- Al2 As3 In4 P3 in Cm: DFT (LDA) V/N 24.6 Å^3/atom
- ferruccite (sodium tetrafluoroborate) in Cmcm, -1% biaxial strain in the (001) plane: PET-OMat-S (machine-learned potential) V/N 12.4 Å^3/atom [lab value: unstrained NaBF4 (Cmcm): volume 12.11 Å³/atom (diffraction)]
- alpha-germanium telluride: SevenNet-l3i5 (machine-learned potential) V/N 28.4 Å^3/atom [lab value: GeTe (Fm-3m): volume 27.27 Å³/atom (diffraction)]
- Ga2NSb in P3m1: DFT-r2SCAN V/N 18.9 Å^3/atom